Within DFT-r2SCAN, Al2Ga3Sb3Se3 (#25) is found to have a volume of 28 Å³/atom.
HfNb2IrO8 (Cmmm) was studied in DFT-r2SCAN, where its volume equals 12 Å³/atom.
NbVO5 (#11) was studied in DFT-r2SCAN, where its volume equals 13 Å³/atom.
Within DFT-PBEsol, HfTa5Ag2 (#115) is found to have a volume of 18 Å³/atom.
Sr2SeH2 (#12) was studied in DFT-HSE06, where its volume equals 20 Å³/atom.
Cd4AlGa3Bi4Te4 (#160) was studied in SevenNet-0 (machine-learned potential), where its volume equals 35 Å³/atom.
Within DFT (LDA), Ca2IrRhZn4 (#38) is found to have a volume of 17 Å³/atom.
Pd6Au5Ag (P2/m) was studied in PET-MAD-S 1.6 (machine-learned potential), where its volume equals 16 Å³/atom.
Ag4PtCu3 (#12) was studied in BEEF-vdW, where its volume equals 16 Å³/atom.
Within DFT-r2SCAN, MgZnSiGeO6 (#8) is found to have a volume of 9 Å³/atom.
Within DFT-r2SCAN, PtCd4 (#87) is found to have a volume of 19 Å³/atom.
Tl2PtCl5Br (#107) was studied in r2SCAN+rVV10, where its volume equals 26 Å³/atom.
Within rev-vdW-DF2, VTe3 (#11) is found to have a volume of 26 Å³/atom.
stannite-type AZTS was studied in DFT-HSE06, where its volume equals 23 Å³/atom.
SnSi4CGe4 (#1) was studied in GFN1-xTB (tight binding), where its volume equals 21 Å³/atom.
ZnTe (zinc telluride) (#216) was studied in PET-OMat-S+D3(BJ) (machine-learned potential), where its volume equals 28 Å³/atom. When ZnTe (F-43m) is measured, the volume is 28.22 Å³/atom (diffraction).
Within r2SCAN+SOC, RuRh2Pd (#123) is found to have a volume of 14 Å³/atom.
MgCdSSe (#26) was studied in PET-OMAD-S+D3(BJ) (machine-learned potential), where its volume equals 25 Å³/atom.
fluorite-type radium difluoride was studied in r2SCAN+D4+SOC, where its volume equals 22 Å³/atom. Experiment gives it a volume of 21.65 Å³/atom (diffraction).
Within DFT (LDA), Cs4ZnCdSb2H2 (#6) is found to have a volume of 34 Å³/atom.
Ti8Fe3CoIn4 (P1) was studied in PET-OMat-S (machine-learned potential), where its volume equals 17 Å³/atom.
Within DFT-r2SCAN, Ba5Sr3Ca2Zn2 (#44) is found to have a volume of 48 Å³/atom.
hcp palladium was studied in SevenNet-0 (machine-learned potential), where its volume equals 15 Å³/atom. When Pd (Fm-3m) is measured, the volume is 14.75 Å³/atom (diffraction).
Within PET-MAD-S 1.6 (machine-learned potential), BeTlBr3 (#12) is found to have a volume of 30 Å³/atom.
Lu5ScRu4Al2 (#139) was studied in DFT-PBEsol, where its volume equals 19 Å³/atom.
YAgSSe (P21) was studied in DFT-PBEsol, where its volume equals 22 Å³/atom.
Within r2SCAN+rVV10, rock salt strontium monoxide is found to have a volume of 17 Å³/atom. Measurements on it find a volume of 17.18 Å³/atom (diffraction).
CaZnIn4 (#63) was studied in DFT-PBEsol, where its volume equals 24 Å³/atom.
Ca2Nb2O7 (calcium pyroniobate) (#12) was studied in DFT-HSE06, where its volume equals 16 Å³/atom. In experiments on Ca2Nb2O7 (Pna21), the volume is 12.73 Å³/atom (293 K, diffraction).
Within DFT-r2SCAN, Cs2RbGaF6 (#225) is found to have a volume of 19 Å³/atom.
RuAl2 (#139) was studied in MACE-MPA-0 (machine-learned potential), where its volume equals 14 Å³/atom.
Within r2SCAN+D3(BJ), Zr2SeTe3 (#6) is found to have a volume of 30 Å³/atom.